[r²SCAN] Zn3S2Se in Cm, -2.4% uniaxial strain along [100], other dimensions held: electron effective mass = 0.19 m_e
[LAK] monoclinic ordered Cs0.5K1.5Se3 in Cm: calculated smallest direct gap = 1.368 eV
[GGA-PBEsol] SrTaNb2O6 in Amm2: density of states within about 0.2 eV of the Fermi level = 0.328 states/eV per atom
[r²SCAN] orthorhombic CdVO3 in Cmcm, input structure: Cmcm, No. 63: magnetic moment = 0.2 μB/atom [measured: CdVO3 (Pnma): net moment = 0.2 μB/atom (roughly, at 2 K, by SQUID magnetometry, on a polycrystal)]
[WC] hexagonal FeCo9 in P-6m2: density of states within about 0.2 eV of the Fermi level = 0.971 states/eV per atom, spin polarisation near the Fermi level = -56.90 %, largest spin moment on one atom = 2.242 μB
[SCAN] cubic vanadium in Im-3m: volume = 13 Å³/atom [measured: volume = 13.82 Å³/atom (diffraction)]
[GGA-PBE] rhombohedral Li2BiNbO6 in R-3: electron effective mass = 0.74 m_e
[DFT-LDA] monoclinic ordered PbS0.8Se0.2 in C2/m (remark: doubtful: the gap is so narrow that the bands may be crossed or inverted): calculated smallest direct gap = 0.038 eV